Simulation summary

formula & space group & system & experiment & functional & remark & computed minimum direct band gap [eV] \\
\hline
ordered Ge0.5Si0.5C & R3m, rhombohedral & - & - & revPBE & - & 2.048 \\
La2ScAlO6 & P4/mmm, tetragonal & at 4 GPa & - & r2SCAN meta-GGA & - & 3.415 \\
cubic CsPbBr3 & Pm-3m, cubic & -0.8% uniaxial strain along [111] & - & GLLB-SC & - & 2.926 \\
monoclinic InVO4 & C2/m & - & - & PBE0 & - & 5.362 \\
MnSiN2 & Pna2_1, orthorhombic & - & - & DFT (PBEsol) & - & 1.452 \\
TiSnS4 & P3m1 & on the lattice of ZrSnS4 & - & r2SCAN+D3(BJ) & - & 0.798 \\
t-HfO2 & - & - & HfO2 (monoclinic, P21/c): smallest direct gap = 5.61 eV (powder, 300 K, diffuse reflectance) & AM05 & - & 4.763 \\
TiSiO4 & F-43m, cubic & - & - & HSE06+D3(BJ) & - & 6.123 \\
SnPtS3Se & P3m1, trigonal & +1.6% biaxial strain in the (0001) plane, other dimensions held & - & GLLB-SC & - & 1.612 \\
Ga2AlP2As & P3m1, trigonal & at 6 GPa & - & SCAN & - & 2.172 \\
Sc2YN3 & C2/m, monoclinic & - & - & r2SCAN+rVV10 & - & 0.669 \\
ZrSnPtSe6 & R3, rhombohedral & -0.8% biaxial strain in the (0001) plane & - & rev-vdW-DF2 & - & 0.911 \\
Tl2BiSbS4 & C2/m, monoclinic & +1.5% shear strain between [100] and [010] & - & DFT (PBE) & doubtful: the gap is so narrow that the bands may be crossed or inverted & 0.038 \\
Y2VPO8 & I-4m2 & -3% biaxial strain in the (001) plane, other dimensions held & - & B3LYP & - & 4.955 \\
Sr2TiSnO6 & Fm-3m & - & - & HSEsol & - & 4.796 \\
YGaAlN3 & Imm2, orthorhombic & - & - & DFT (PBEsol) & - & 1.324 \\
ordered GeS0.25Te0.75 & Pm, monoclinic & +1.5% biaxial strain in the (001) plane & - & DFT (PBE) & doubtful: the k-points may have missed a band edge, or a crossing of bands & 0.508 \\
Mg2SiO4 & P-3m1, trigonal & - & Mg2SiO4 (forsterite, Pnma): band gap = 8.7 eV (300 K, normal-incidence specular reflectance) & DFT-LDA & - & 4.517 \\
InAlN2 & P3m1 & - & Al0.5In0.5N (alloy, wurtzite, P63mc): optical gap = 2.56 eV (film, sputtered on sapphire, degenerate n-type 10^20-10^21 cm-3, Burstein-Moss shifted) & HSE06@PBE & - & 1.248 \\
Sc2AlN3 & C2/m, monoclinic & on the lattice of Sc2GaN3 & - & DFT-LDA & - & 0.913 \\
orthorhombic SiSe2 & Ibam, orthorhombic & -1.5% biaxial strain in the (001) plane & - & rev-vdW-DF2 & - & 1.624 \\
CsAlF4 & I-4m2 & - & - & HSE06@PBE & - & 9.011 \\
ordered MoSe1.25Te0.75 & P3m1, trigonal & - & - & PBE+D3(BJ) & - & 0.939 \\
CdZnCl4 & - & sheet, +2% biaxial strain in its plane & - & HSE06@PBE & - & 5.288 \\